| Crystal | Symmetry | Case | Theory | Remark | Result | experimental value |
|---|---|---|---|---|---|---|
| CNbTi | P$\bar{3}$m1, trigonal | superlattice period 4 + 4 | PBEsol+D3(BJ)-ATM | - | calculated band gap 0.00 eV | - |
| AsBiRb$_{2}$Sn$_{2}$ | P3m1, trigonal | - | TM | - | volume 36.3 Å³ per atom | - |
| magnesium titanium trioxide | Cmcm, orthorhombic | - | DFT (r2SCAN) | - | electron effective mass 1.21 electron masses | - |
| HfS$_{2}$Se$_{2}$V | P$\bar{3}$m1, trigonal | superlattice period 2 + 2 | r2SCAN+rVV10 | doubtful: it includes the strain energy of another functional's geometry | formation energy -1.22 eV per atom | - |
| rock-salt manganous oxide | Fm$\bar{3}$m, cubic | - | SevenNet-0 (machine-learned potential) | not the ground state | volume 11.4 Å³ per atom | volume = 10.99 Å³/atom (diffraction) |
| N$_{2}$TiV | R$\bar{3}$m, rhombohedral | superlattice period 4 + 4 | DFT (PBEsol) | - | volume 8.9 Å³ per atom | - |
| BaCa$_{2}$CdInZn$_{2}$ | R3m, rhombohedral | superlattice period 1 + 1 | hybrid DFT (HSE06) | doubtful: it includes the strain energy of another functional's geometry | formation energy -0.28 eV per atom | - |
| 3R-niobium(IV) selenide | R3m, rhombohedral | - | GFN1-xTB (tight binding) | - | density of states within about 0.4 eV of the Fermi level 1.048 states/eV per atom | - |
| BCW | P2/c, monoclinic | superlattice period 2 + 2 | DFT (PBEsol) | - | calculated band gap 0.00 eV | - |
| In2Ga2P2AsSb | C2 | 1 + 1 superlattice | DFT (r2SCAN) | - | formation energy -0.34 eV per atom | - |
| BiNPb$_{3}$ | P6$_{3}$/mmc, hexagonal | - | DFT (LDA) | - | density of states within about 0.4 eV of the Fermi level 0.337 states/eV per atom | - |
| CSiSn | I$\bar{4}$m2, tetragonal | - | PET-OMat-S (machine-learned potential) | - | elastic constant C44 38.57 GPa; highest zone-centre vibration of the computed cell 608.0 cm⁻¹; Poisson's ratio (Hill average) 0.341; Vickers hardness (empirical estimate) 5.218 GPa; longitudinal speed of sound in a polycrystal 5.260 km/s; transverse speed of sound in a polycrystal 2.584 km/s | - |
| niobium hemicarbide | P$\bar{3}$m1, trigonal | - | optB88-vdW | - | density of states within about 0.4 eV of the Fermi level 0.546 states/eV per atom | - |
| AgAuIn4 | P-3m1 | 2 + 2 superlattice | PET-OMAD-S (machine-learned potential) | - | shear modulus (Hill average) 12.37 GPa; Young's modulus (Hill average) 34.60 GPa; Poisson's ratio (Hill average) 0.398; longitudinal speed of sound in a polycrystal 2.770 km/s; transverse speed of sound in a polycrystal 1.139 km/s; elastic Debye temperature 136.6 K | - |
| Li4CaPbP2H2 | C2/m | 2 + 2 superlattice | SevenNet-0 (machine-learned potential) | - | formation energy -0.51 eV per atom | - |
| Hf$_{8}$MoV | P2$_{1}$/m, monoclinic | superlattice period 2 + 2 | MACE-MPA-0 (machine-learned potential) | - | formation energy 0.09 eV per atom | - |
| Cd$_{4}$HgMgSe$_{4}$Te$_{2}$ | Pmn2$_{1}$, orthorhombic | superlattice period 2 + 2 | PET-MAD-S 1.6 (machine-learned potential) | - | shear modulus (Hill average) 15.00 GPa; Young's modulus (Hill average) 40.35 GPa; Poisson's ratio (Hill average) 0.345; longitudinal speed of sound in a polycrystal 3.358 km/s; transverse speed of sound in a polycrystal 1.632 km/s; elastic Debye temperature 174.5 K | - |
| CuInPt$_{2}$ | I4/mmm, tetragonal | - | TM | - | density of states within about 0.4 eV of the Fermi level 0.290 states/eV per atom | - |
| O$_{4}$SnV | Cmmm, orthorhombic | superlattice period 1 + 1 | PBE0-1/3 | - | largest spin moment on one atom 0.886 μB | - |
| Ir$_{2}$PbSn | P$\bar{6}$m2, hexagonal | - | hybrid DFT (HSE06) | - | calculated band gap 0.00 eV | - |
| Ag2SnAsSe2S2 | P1 | 2 + 2 superlattice | optB88-vdW | doubtful: the cells may differ in a second way, such as a distortion that only some of them made, so their differences needn't come from the stated change | density of states within about 0.4 eV of the Fermi level 0.359 states/eV per atom | - |
| NiPdPtTa | P4/nmm, tetragonal | superlattice period 1 + 1 | BEEF-vdW | - | formation energy -0.49 eV per atom | - |
| CoNi | P4/mmm | 3 + 3 superlattice | TM | - | magnetic moment 1.17 μB per atom | CoNi (Fm-3m): saturation moment per atom = 1.2 μB (extrapolated to 0 K and infinite field, magnetic induction) |
| Cu10AlIn | P-62m | 1 + 1 superlattice | DFT (PBEsol) | - | formation energy -0.05 eV per atom | - |
| CrMnReTa$_{4}$W | Pm, monoclinic | superlattice period 2 + 2 | HISS+SOC | - | calculated band gap 0.00 eV | - |
| NbTe$_{4}$V | P$\bar{3}$m1, trigonal | superlattice period 1 + 1 | HSE06+D3(BJ) | - | density of states within about 0.4 eV of the Fermi level 0.377 states/eV per atom; spin polarisation near the Fermi level 16.05 %; largest spin moment on one atom 1.874 μB | - |
| AuY$_{2}$Zn | Pmma, orthorhombic | - | DFT (r2SCAN) | - | formation energy -0.69 eV per atom | - |
| Ti2AlO | P63/mmc | - | BEEF-vdW | - | density of states within about 0.4 eV of the Fermi level 0.623 states/eV per atom | - |
| AgCo$_{8}$Fe | P2/m, monoclinic | superlattice period 1 + 1 | DFT (r2SCAN) | - | magnetic moment 1.75 μB per atom | - |
| Ni$_{2}$SnTe$_{2}$ | - | two-dimensional crystal, two monolayers stacked with a 180° twist, tellurium above nickel | TM | - | density of states within about 0.2 eV of the Fermi level 0.556 states/eV per atom | - |
| MgPt$_{2}$Ta | P4/mmm, tetragonal | - | hybrid DFT (HSE06) | doubtful: it includes the strain energy of another functional's geometry | formation energy -0.87 eV per atom | - |
| VMoSe2Te2 | P3m1 | - | r2SCAN+rVV10 | - | formation energy -0.56 eV per atom | - |